Calculated properties

At the r2SCAN level, FeRh$_3$Al$_4$ [P4/mmm] shows a volume of 12.9 Å^3/atom.
According to r2SCAN, ScAlO$_3$ [C2/m] has a volume of 11.2 Å^3/atom. As measured, ScAlO3 (Pnma) has a volume of 9.30 Å³/atom (293 K, diffraction).
According to r2SCAN+rVV10, HgSn(BO$_3$)$_2$ [R$\bar{3}$] has a volume of 10.9 Å^3/atom.
At the r2SCAN+rVV10 level, BiSbO$_3$ [Pnma] shows a volume of 17.1 Å^3/atom.
According to r2SCAN, Co5Ga2C [Cmmm] has a volume of 10.9 Å^3/atom.
According to r2SCANh, Mg5Cd7Sn12As24 [C2] has a volume of 27.8 Å^3/atom.
According to HSE06+D3, C$_{12}$As$_4$N$_{12}$BrF$_{31}$ [P1] has a volume of 13.9 Å^3/atom.
At the r2SCAN+rVV10 level, MoZn$_4$In$_8$Sn$_3$Sb$_{15}$Te [Pm] shows a volume of 32.6 Å^3/atom.
At the r2SCAN level, Pb2Zr2O7 [Fd-3m] shows a volume of 14.0 Å^3/atom.
According to r2SCAN, CuAlMo$_2$O$_8$ [P$\bar{1}$] has a volume of 19.9 Å^3/atom.
At the r2SCAN level, Ta$_8$SiBSb$_4$H$_2$ [I422] shows a volume of 16.7 Å^3/atom.
According to r2SCAN+rVV10, ordered Cd$_{0.6}$Zn$_{0.4}$Te$_{0.2}$Se$_{0.8}$ [Imm2] has a volume of 26.8 Å^3/atom.
According to r2SCAN+rVV10, Cd$_{14}$SnTe$_{16}$ [I$\bar{4}$2m] has a volume of 35.2 Å^3/atom.
According to r2SCAN, MgBe$_2$N$_2$ [P$\bar{3}$m1] has a volume of 7.6 Å^3/atom. Experimentally, MgBe2N2 (P-3m1) has a volume of 7.70 Å³/atom (diffraction).
According to r2SCAN, Sc$_2$ZrSiO$_4$(AsO$_4$)$_2$ [Imma] has a volume of 11.4 Å^3/atom.
At the r2SCAN+rVV10 level, CsK$_2$Sb [Fm$\bar{3}$m] shows a volume of 39.0 Å^3/atom.